Simulation summary

[r²SCAN+rVV10] Ni2Cl3Br (space group C2/m), sheet, 1 layer: ionization energy = 6.93 eV
[PBE+D3(BJ)] WSTe (space group P6_3mc), two-dimensional crystal, 2 ML (remark: doubtful): ionization energy = 3.14 eV
[PBE] rhombohedral diindium trioxide (10-11), 4.6 Å thick film: ionization energy = 5.86 eV; vs expt.: In2O3 (Ia-3): ionisation energy 8.15 eV
[LDA] HfTiO4 (space group P-421m), (100) surface, 9.4 Å film: ionization energy = 7.89 eV
[vdW-DF-cx] magnesium telluride (10-10) (space group P6_3mc), 4.0 Å thick film: ionization energy = 5.58 eV
[PBEsol] InAlS3 (11-20) (space group R3c), 12.7 Å thick film: ionization energy = 6.39 eV
[PBEsol+U] titanium(IV) oxide(B), (110) surface plane, 10.6 Å thick film: ionization energy = 7.19 eV; vs expt.: TiO2 (P42/mnm): ionisation energy 8 eV ((110) face)
[HSE06@PBE] stishovite (silicon(IV) oxide), (110) surface plane, 11.9 Å thick film: ionization energy = 9.35 eV; vs expt.: SiO2 (amorphous): ionisation energy 9.4 eV
[PBE] SnGe2SeTe2 (11-20) (space group P3m1), 4.2 Å thick film: ionization energy = 4.46 eV
[revTPSS] cadmium indium selenide (101) (space group I-42m), 5.3 Å thick film: ionization energy = 5.95 eV
[HSE06@PBE] zhangpeishanite (BaFCl), (100) surface plane, 4.4 Å thick film: ionization energy = 8.44 eV
[HSE06@PBE] GeSiO4 (space group Pc), (010) surface, 7.1 Å film: ionization energy = 9.39 eV
[PBE+D3] Sb4S3Te3 (space group Cm), sheet, 1 layer (remark: doubtful): ionization energy = 5.79 eV
[HSE06] SrCaSi (space group Pnma), (001) surface, 9.1 Å film: ionization energy = 2.64 eV
[HSE06] yttrium orthoniobate (001) (space group P2/c), 13.1 Å thick film: ionization energy = 8.26 eV
[LDA] romarchite (tin(II) oxide), two-dimensional crystal, 1L: ionization energy = 5.48 eV; vs expt.: SnO (P4/nmm): ionisation energy 4.65 eV (film, p-type, measured in air, photoelectron spectroscopy in air)